DFT results

[r²SCAN] rhombohedral La2 Li1 O6 Os1 [R-3]: highest magnetic moment on any atom = 1.32 μB, magnetization = 0.00 T, energetic preference for ferromagnetism over the lowest-lying alternative ordering = -32 meV per magnetic atom; vs experimental value: La2 Li1 O6 Os1 (P21/c): ordered moment = 1.81 μB (for Os, at 3.5 K, by neutron diffraction, on a powder)
[r²SCAN+rVV10] cubic Cl6 K1 Os1 [F-43m]: highest magnetic moment on any atom = 1.63 μB, magnetization = 0.00 T, energetic preference for ferromagnetism over the lowest-lying alternative ordering = -28 meV per magnetic atom
[r²SCAN] Fe3Al8 [C2/c]: highest magnetic moment on any atom = 0.97 μB, magnitude of the spin polarisation of the Fermi-level density of states = 0.0 %
[r²SCAN] monoclinic Bi1 Ir1 La1 O6 [Pc]: highest magnetic moment on any atom = 1.04 μB, magnetization = 0.00 T, energetic preference for ferromagnetism over the lowest-lying alternative ordering = -49 meV per magnetic atom
[r²SCAN] monoclinic H2 Mn7 Ti6 [C2]: highest magnetic moment on any atom = 2.97 μB, magnetization = 0.32 T, magnitude of the spin polarisation of the Fermi-level density of states = 9 %
[r²SCAN+U+rVV10] monoclinic O3 Ti2 [C2/c]: highest magnetic moment on any atom = 0.61 μB, magnetization = 0.00 T, energetic preference for ferromagnetism over the lowest-lying alternative ordering = -108.2 meV per magnetic atom
[r²SCAN] tetragonal Li2 Mg1 Mn1 N2 [P4/nmm]: highest magnetic moment on any atom = 3.45 μB, magnetization = 0.00 T, energetic preference for ferromagnetism over the lowest-lying alternative ordering = -991 meV per magnetic atom
[r²SCAN] RhMoF6 [Fm-3m]: highest magnetic moment on any atom = 1.96 μB, magnetization = 0.08 T, magnitude of the spin polarisation of the Fermi-level density of states = 100 %
[GGA-PBE] monoclinic Ca2 Fe1 Nb1 O6 [P21/c]: highest magnetic moment on any atom = 3.76 μB, magnetization = 0.00 T, energetic preference for ferromagnetism over the lowest-lying alternative ordering = -49 meV per magnetic atom
[r²SCAN] UGeAs [P4/nmm]: highest magnetic moment on any atom = 1.91 μB, magnetization = 0.00 T, magnitude of the spin polarisation of the Fermi-level density of states = 0.0 %, energetic preference for ferromagnetism over the lowest-lying alternative ordering = -28.7 meV per magnetic atom
[r²SCAN] NaAgZr2F11 [C2/m]: highest magnetic moment on any atom = 0.62 μB, magnetization = 0.00 T, energetic preference for ferromagnetism over the lowest-lying alternative ordering = -8 meV per magnetic atom
[r²SCAN+U] monoclinic Cr2 Na1 O5 [C2/c]: highest magnetic moment on any atom = 2.07 μB, magnetization = 0.38 T, magnitude of the spin polarisation of the Fermi-level density of states = 100 %, energetic preference for ferromagnetism over the lowest-lying alternative ordering = 12 meV per magnetic atom
[r²SCAN] cubic H6 Ra1 V2 [Fd-3m]: highest magnetic moment on any atom = 1.64 μB, magnetization = 0.00 T, energetic preference for ferromagnetism over the lowest-lying alternative ordering = -278 meV per magnetic atom
[HSE] perovskite CaCrO3: highest magnetic moment on any atom = 1.63 μB, magnetization = 0.00 T; vs experimental value: ordered moment = 1.2 μB (perovskite, for Cr, quoted experimental value)
[r²SCAN] tetragonal O3 Pu1 Tl1 [P4/mbm]: highest magnetic moment on any atom = 2.72 μB, magnetization = 0.43 T, energetic preference for ferromagnetism over the lowest-lying alternative ordering = 2 meV per magnetic atom
[r²SCAN+U] monoclinic Mg1 Mn2 O4 [Pm]: highest magnetic moment on any atom = 3.64 μB, magnetization = 0.00 T, magnitude of the spin polarisation of the Fermi-level density of states = 0.0 %, energetic preference for ferromagnetism over the lowest-lying alternative ordering = -30 meV per magnetic atom; vs experimental value: Mg1 Mn2 O4 (phase not stated): saturation moment per atom = 0.029 μB (4.2 K, approximate)
[r²SCAN+U] tetragonal Ag1 I4 Mn1 Rb1 [I-4]: highest magnetic moment on any atom = 4.53 μB, magnetization = 0.00 T, energetic preference for ferromagnetism over the lowest-lying alternative ordering = -1 meV per magnetic atom
[r²SCAN] monoclinic O11 Ta3 Th2 [Cm] (remark: the magnetic order is undecided): highest magnetic moment on any atom = 0.28 μB, magnetization = 0.05 T, energetic preference for ferromagnetism over the lowest-lying alternative ordering = 1 meV per magnetic atom
[r²SCAN] hexagonal Fe3 Ti2 Zr1 [P63/mmc]: highest magnetic moment on any atom = 2.36 μB, magnetization = 0.52 T, magnitude of the spin polarisation of the Fermi-level density of states = 7 %
[r²SCAN+rVV10] monoclinic Cl4 Gd2 O1 [P21/m]: highest magnetic moment on any atom = 6.90 μB, magnetization = 0.00 T, energetic preference for ferromagnetism over the lowest-lying alternative ordering = -2 meV per magnetic atom
[r²SCAN] Ni2O2F [P-1]: highest magnetic moment on any atom = 1.58 μB, magnetization = 0.00 T, energetic preference for ferromagnetism over the lowest-lying alternative ordering = -8.6 meV per magnetic atom
[r²SCAN] orthorhombic S3 Sc1 U1 [Cmcm]: highest magnetic moment on any atom = 2.44 μB, magnetization = 0.00 T, energetic preference for ferromagnetism over the lowest-lying alternative ordering = -16 meV per magnetic atom
[r²SCAN+rVV10] monoclinic Cr1 P1 Se3 [C2/m]: highest magnetic moment on any atom = 3.10 μB, magnetization = 0.34 T, magnitude of the spin polarisation of the Fermi-level density of states = 39 %, energetic preference for ferromagnetism over the lowest-lying alternative ordering = 6 meV per magnetic atom
[r²SCAN] orthorhombic Eu2 Pt1 Rh1 [Amm2] (remark: the magnetic order is undecided): highest magnetic moment on any atom = 6.65 μB, magnetization = 1.64 T, magnitude of the spin polarisation of the Fermi-level density of states = 76 %, energetic preference for ferromagnetism over the lowest-lying alternative ordering = 4 meV per magnetic atom